DFT results

bcc elemental chromium by SevenNet-l3i5 (machine-learned potential) => Voigt–Reuss–Hill shear modulus 87.71 GPa, Hill-averaged Young's modulus 236.2 GPa, C11 342.7 GPa, C12 213.2 GPa, C44 107.5 GPa, ν_VRH 0.346; vs measured: shear modulus 115.4 GPa, Young's modulus 279 GPa (293 K), C11 350 GPa (single crystal, 293 K), C12 67.8 GPa (single crystal, 293 K), C44 101 GPa (bcc, single crystal, 298 K), Poisson's ratio 0.21 (293 K)
BaHfSe2 (R3m) by MACE-MPA-0 (machine-learned potential) => Voigt–Reuss–Hill shear modulus 3.72 GPa, Hill-averaged Young's modulus 10.88 GPa, C11 48.98 GPa, C12 47.07 GPa, C13 42.37 GPa, C33 77.44 GPa
TaSbO5 (P2/m) by MACE-MPA-0 (machine-learned potential) => Voigt–Reuss–Hill shear modulus 96.51 GPa, Hill-averaged Young's modulus 244.8 GPa, ν_VRH 0.268, longitudinal acoustic velocity (polycrystalline average) 6.534 km s⁻¹, v_t (polycrystal) 3.677 km s⁻¹, Debye temperature derived from elastic moduli 521.8 K
Th2Al (I4/mcm) by SevenNet-l3i5 (machine-learned potential) => Voigt–Reuss–Hill shear modulus 21.87 GPa, Hill-averaged Young's modulus 59.56 GPa, C11 103.7 GPa, C12 74.40 GPa, C13 55.77 GPa, C33 81.70 GPa
SiGe9 (Imm2) by GFN1-xTB (tight binding) => Voigt–Reuss–Hill shear modulus 34.29 GPa, Hill-averaged Young's modulus 88.24 GPa
Ga5P4As (Cm) by PET-OMAD-S (machine-learned potential) => Voigt–Reuss–Hill shear modulus 44.06 GPa, Hill-averaged Young's modulus 110.5 GPa, ν_VRH 0.254, theoretical Vickers hardness (H_v, empirical model) 6.653 GPa, longitudinal acoustic velocity (polycrystalline average) 5.504 km s⁻¹, v_t (polycrystal) 3.159 km s⁻¹
Cs2AuPBr6 (P4/mmm) by PET-OMAD-S (machine-learned potential) => Voigt–Reuss–Hill shear modulus 13.06 GPa, Hill-averaged Young's modulus 33.81 GPa, C11 68.67 GPa, C12 22.37 GPa, C13 14.51 GPa, C33 30.09 GPa
Si3As4 (P63/m) by PET-OMat-S (machine-learned potential) => Voigt–Reuss–Hill shear modulus 17.52 GPa, Hill-averaged Young's modulus 46.96 GPa, C11 68.67 GPa, C12 42.47 GPa, C13 36.55 GPa, C33 72.61 GPa
Li2BiSbF12 (P-1) by PET-MAD-S 1.6 (machine-learned potential) => Voigt–Reuss–Hill shear modulus 19.74 GPa, Hill-averaged Young's modulus 44.39 GPa, ν_VRH 0.124, longitudinal acoustic velocity (polycrystalline average) 3.165 km s⁻¹, v_t (polycrystal) 2.073 km s⁻¹, Debye temperature derived from elastic moduli 288.1 K
2H-stannic sulfide by PET-OMat-S+D3(BJ) (machine-learned potential) => Voigt–Reuss–Hill shear modulus 22.89 GPa, Hill-averaged Young's modulus 57.16 GPa, C11 133.8 GPa, C12 35.83 GPa, C13 14.89 GPa, C33 30.99 GPa; vs measured: C33 39 GPa (2H (also labelled 1T), trigonal berndtite, single crystal, 295 K, rho*v_L^2 from time-domain Brillouin scattering velocity)
BaScGeH (P-6m2) by DFT (PBEsol) => Voigt–Reuss–Hill shear modulus 28.66 GPa, Hill-averaged Young's modulus 72.28 GPa, ν_VRH 0.261, longitudinal acoustic velocity (polycrystalline average) 4.271 km s⁻¹, v_t (polycrystal) 2.428 km s⁻¹, Debye temperature derived from elastic moduli 287.4 K
CuAu-ordered InGaSb2 (P-4m2) by DFT (PBE) (remark: doubtful: the k-mesh, or the interpolation on it, may be too coarse) => Voigt–Reuss–Hill shear modulus 19.73 GPa, Hill-averaged Young's modulus 50.86 GPa, ν_VRH 0.289, theoretical Vickers hardness (H_v, empirical model) 2.979 GPa, longitudinal acoustic velocity (polycrystalline average) 3.526 km s⁻¹, v_t (polycrystal) 1.920 km s⁻¹